HSE06 gives an As-on-Se substitution in PtGeSe (Pca21) a transition level above valence band (0/-1) of 0.00 eV and a transition level below conduction band (0/-1) of 0.85 eV.
r²SCAN predicts that a (111)-oriented surface of L21 SnCuRh2 (Rh termination above Sn and, on the other side, Cu termination above Rh) has a mean surface energy of 2.00 J/m² and a mean tensile surface stress averaged over directions of 0.9 N/m.
r²SCAN gives a (010)-oriented surface of CrSn2 intermetallic (Fddd) (half a plane of Cr2Sn2 termination above Sn, Sn, Cr2Sn2 and Sn) a work function of 4.23 eV.
r2SCAN with HSE06 band edges gives Ge vacancy in Ca4GeP4 (P42/nmc) (in the growth that favours it most) (remark: further charges may be stable) a formation energy with Fermi level in mid gap of 1.24 eV.
r2SCAN with HSE06 band edges predicts that a Se vacancy defect in CuBSeS (Cc) has a transition level above valence band (+2/0) of 0.34 eV, a transition level below conduction band (+2/0) of 2.04 eV, a transition level above valence band (0/-1) of 1.14 eV, a transition level below conduction band (0/-1) of 1.23 eV, a transition level above valence band (-1/-2) of 1.78 eV and a transition level below conduction band (-1/-2) of 0.59 eV.
r2SCAN with HSE06 band edges predicts that a Sn self-interstitial in cubic magnesium stannide (under the most favorable growth conditions for the defect) (remark: further charges may be stable) has a formation energy with Fermi level at valence band top (charge +2) of 1.57 eV, a formation energy with Fermi level at valence band top (charge +1) of 1.74 eV and a formation energy with Fermi level at valence band top (charge 0) of 1.93 eV.
r2SCAN with HSE06 band edges gives N vacancy in Ba2VN3 (Cmce) (site 8f at 0 0.1 0.37, in the growth that favours it most) (remark: further charges may be stable) a formation energy with Fermi level in mid gap of -0.02 eV.
r2SCAN+rVV10 gives a neutral P vacancy in Sr2P2Se6 (P21/c) (P-rich) a unrelaxed formation energy of 5.55 eV and a change of net moment of 1 μB.
r²SCAN gives a (001)-oriented surface of MoLuO4Br (P-1) (O termination above Br and Mo) an outer atoms move out from slab middle (O) of 0.03 Å.
r2SCAN with HSE06 band edges gives a Mg-on-Ho substitution in terbium holmium sulfide TbHo3S6 (P21/m) (2e position (0.16, 0.25, 0.58), grown under conditions most conducive to this defect) (remark: further charges may be stable) a formation energy with Fermi level in mid gap of 0.33 eV.
r2SCAN+rVV10 predicts that the nickel rhodium telluride Ni2RhTe6 (P-31m) has an exfoliation energy of 34.3 meV/Å², an exfoliation energy of 150 meV/atom, an exfoliation energy from a better stacking of 34.8 meV/Å², a layer states at Fermi level of 0.18 per eV per atom and a layer work function of 4.94 eV.
r2SCAN on a learned potential's paths predicts that migration of the O vacancy in barium metaniobate (BaNb2O6) (Pbam) (ion charge: -2, path: the easiest that leads in all three directions) has a migration barrier in all three directions of 0.68 eV.
r2SCAN with HSE06 band edges gives a S self-interstitial in perovskite calcium hafnium sulfide (under the most favorable growth conditions for the defect) (remark: further charges may be stable) a formation energy with Fermi level in mid gap of 1.47 eV.
r²SCAN gives a (100)-oriented surface of Cu3Au-type Pt3Ti (half a plane of Pt termination above TiPt) a work function of 4.87 eV. Experimentally, Pt3Ti (Pm-3m) has a work function of 5.02 eV (single crystal, (111) face, ultraviolet photoelectron spectroscopy).
r²SCAN gives a neutral N vacancy defect in dimolybdenum nitride (Mo2N) (Pmmn) (μ_N at the N-rich limit) a unrelaxed formation energy of 2.09 eV and a change of net moment of 0.0 μB.
r²SCAN predicts that a (210)-oriented surface of ordered Mg0.2Cd0.8O (I-4) (O termination above MgCd4O3) has a surface energy of 1.03 J/m².
r²SCAN predicts that Mn2Ba2As2O (C2/m) has a volume of 23.1 Å³ per atom.
HSE06 gives a Cr interstitial in 4H-silicon carbide an emission width at 300 K (electron capture at charge +2) of 0.44 eV.
r²SCAN gives a (01-12)-oriented surface of manganese carbide Mn3C2 (R-3c) (Mn termination above C) an outer atoms move out from slab middle (Mn) of -0.06 Å.
HSE06 predicts that a Li-on-Cd substitution in CdSiAsP (Cc) has a transition level above valence band (0/-1) of 0.02 eV and a transition level below conduction band (0/-1) of 1.79 eV.
r²SCAN predicts that a (111)-oriented surface of rock-salt yttrium monophosphide (half a plane of Y termination above P) has a surface energy of 2.03 J/m².
HSE06 predicts that a random mixed crystal of VMoxP1−xO5 (x = 0.25) (P4/n) has a calculated band gap of 1.66 eV.
HSE06 gives the vacancy–Mg complex (Vac_B–Mg_B) in hexagonal boron nitride (remark: Mg_B–v_B(-1) has rearranged away from the named sites; Mg_B–v_B(-2) may not be converged; Mg_B–v_B can rearrange into a lower defect) a transition level above valence band (-1/-2) of 2.92 eV and a transition level below conduction band (-1/-2) of 2.63 eV.
r²SCAN gives a (11-20)-oriented surface of strontium bismuth oxide Sr3BiO6 (R-3) (O (out of SrO) termination above O, 2 Sr, O, O, Sr, O, SrO and 2 O and, on the other side, O termination above Sr, O, Sr (out of SrO) and 2 O) a mean surface energy of 0.66 J/m² and a mean tensile surface stress averaged over directions of 0.1 N/m.
HSE06 gives La migration by the interstitial mechanism in SiGe (F-43m) (ordered zinc-blende, charge +3) (remark: In r2SCAN, at the highest saddle, a mostly empty level lies below the host's valence edge, so the defect may not quite hold this charge there; At the highest saddle the closed shell isn't the lowest electronic state) a migration barrier (in all three dimensions) of 1.39 eV.
r2SCAN with HSE06 band edges gives C on O's site in Hf3O3N2 (Cm) (site 2a at 0.17 0 0.87) (remark: further charges may be stable) a zero phonon line (electron capture at charge +2) of 2.67 eV, a relaxation energy (electron capture at charge +2) of 0.92 eV, a mean phonon energy (electron capture at charge +2) of 90 meV, a classical barrier to nonradiative capture (electron capture at charge +2) of 0.84 eV, an emission peak if radiative (electron capture at charge +2) of 1.76 eV and an emission width at 300 K (electron capture at charge +2) of 0.70 eV.
r²SCAN gives a (010)-oriented surface of lanthanum platinum oxide LaPtO3 (Pbcm) (LaO2 termination above Pt) a surface energy of 0.91 J/m².
HSE06 predicts that a (010)-oriented surface of zinc nickel oxide ZnNi4O5 (Immm) (ZnNi4O5 termination above ZnNi4O5, from the bulk band edges) has an electron affinity of 1.76 eV.
r²SCAN gives a (0001)-oriented surface of NiAs-type titanium monoselenide (half a plane of Se termination above Ti) a tensile surface stress averaged over directions of 1.1 N/m.
r2SCAN+rVV10 gives a (110)-oriented surface of ordered AgGa0.5Al0.5Te2 (I-4) (Te termination above AgAl and, on the other side, Te termination above AgGa) a mean surface energy of 0.42 J/m² and a mean tensile surface stress averaged over directions of 0.7 N/m.
r2SCAN+rVV10 predicts that a (001)-oriented surface of chalcopyrite-ordered In0.5Ga0.5As (half a plane of As termination above InGa, from the bulk band edges) has an electron affinity of 4.63 eV.
r²SCAN gives a neutral O vacancy defect in tetragonal strontium hafnate (4a position, fractional coordinates 0, 0, 0.25, oxygen-rich environment) a formation energy of 7.10 eV.